{"formula": "NbPCl", "sg": "P-6m2", "case": "on the lattice of NbPBr", "xc": "PBEsol", "average DOS within approximately ±0.4 eV of the Fermi level [states/eV per atom]": 0.739}
{"formula": "Mo3VS7Se", "sg": "P3m1, #156", "case": "biaxially strained by -1.5% in the (0001) plane", "xc": "r2SCAN", "average DOS within approximately ±0.4 eV of the Fermi level [states/eV per atom]": 0.105, "spin polarization around the Fermi energy [%]": -45.05, "highest spin magnetic moment among all atomic sites [Bohr magnetons]": 0.943}
{"formula": "Al4HfZrC5", "sg": "R3m, #160", "case": "biaxially strained by +2% in the (0001) plane", "xc": "r2SCAN", "average DOS within approximately ±0.4 eV of the Fermi level [states/eV per atom]": 0.143, "E_strained − E_unstrained [meV/atom]": 13.86, "average in-plane stress (σ_xx + σ_yy)/2 (tensile > 0) [GPa]": 9.092}
{"formula": "TiSn3Se8", "sg": "C2/m", "case": "-1% biaxial strain in the (100) plane", "xc": "r2SCAN+D3(BJ)", "remark": "doubtful", "average DOS within approximately ±0.4 eV of the Fermi level [states/eV per atom]": 0.159}
{"formula": "VW3S8", "sg": "Imm2, #44", "xc": "WC", "average DOS within approximately ±0.4 eV of the Fermi level [states/eV per atom]": 0.233}
{"formula": "ZrAs2", "sg": "Pnma", "case": "+4.5% biaxial strain in the (100) plane", "xc": "PBE", "average DOS within approximately ±0.4 eV of the Fermi level [states/eV per atom]": 0.242, "E_strained − E_unstrained [meV/atom]": 45.67, "average in-plane stress (σ_xx + σ_yy)/2 (tensile > 0) [GPa]": 7.682}
{"formula": "W3AlC2", "sg": "P63/mmc", "case": "-0.8% uniaxial strain along [0001]", "xc": "LDA", "average DOS within approximately ±0.4 eV of the Fermi level [states/eV per atom]": 0.646}
{"formula": "Ti3VO8", "sg": "Immm", "case": "+1% uniaxial strain along [010]", "xc": "WC", "remark": "doubtful", "average DOS within approximately ±0.4 eV of the Fermi level [states/eV per atom]": 0.283, "spin polarization around the Fermi energy [%]": 88.43}
{"formula": "pyrite-type palladium disulfide", "xc": "SCAN", "average DOS within approximately ±0.4 eV of the Fermi level [states/eV per atom]": 0.545}
{"formula": "C36 TiCo2", "case": "uniaxially strained by -1% along [0001]", "xc": "PBEsol", "average DOS within approximately ±0.4 eV of the Fermi level [states/eV per atom]": 1.362, "spin polarization around the Fermi energy [%]": -10.03, "highest spin magnetic moment among all atomic sites [Bohr magnetons]": 0.426, "E_strained − E_unstrained [meV/atom]": 1.169, "uniaxial stress σ (positive in tension) [GPa]": -3.342}
{"formula": "HfTaTiVSi8", "sg": "Cm, #8", "xc": "PBEsol", "average DOS within approximately ±0.4 eV of the Fermi level [states/eV per atom]": 0.452}
{"formula": "Pt2GeSi", "sg": "P2_1/c, #14", "xc": "WC", "average DOS within approximately ±0.4 eV of the Fermi level [states/eV per atom]": 0.272}
{"formula": "L10 PtFe", "sg": "P4/mmm", "xc": "WC", "remark": "not the ground state", "average DOS within approximately ±0.4 eV of the Fermi level [states/eV per atom]": 1.054, "highest spin magnetic moment among all atomic sites [Bohr magnetons]": 2.837, "lab value": "ordered moment = 2.8 μB (for Fe, by neutron diffraction, on a bulk sample)"}
{"formula": "WMoN2", "sg": "C2/m, #12", "case": "+2.4% [010] uniaxial strain, lateral dimensions fixed", "xc": "vdW-DF-cx", "average DOS within approximately ±0.4 eV of the Fermi level [states/eV per atom]": 0.456}
{"formula": "VPtS2Se2", "sg": "P-3m1, #164", "case": "biaxially strained by +0.8% in the (0001) plane", "xc": "PBE+D3(BJ)", "average DOS within approximately ±0.4 eV of the Fermi level [states/eV per atom]": 0.479, "spin polarization around the Fermi energy [%]": 68.76, "highest spin magnetic moment among all atomic sites [Bohr magnetons]": 1.316, "E_strained − E_unstrained [meV/atom]": 0.967, "average in-plane stress (σ_xx + σ_yy)/2 (tensile > 0) [GPa]": 1.057}
{"formula": "Nb2MoVO8", "sg": "Pm, #6", "case": "uniaxially strained by +2% along [100]", "xc": "PBEsol", "average DOS within approximately ±0.4 eV of the Fermi level [states/eV per atom]": 0.511, "spin polarization around the Fermi energy [%]": 17.90, "highest spin magnetic moment among all atomic sites [Bohr magnetons]": 1.363, "E_strained − E_unstrained [meV/atom]": 1.993, "uniaxial stress σ (positive in tension) [GPa]": 3.089}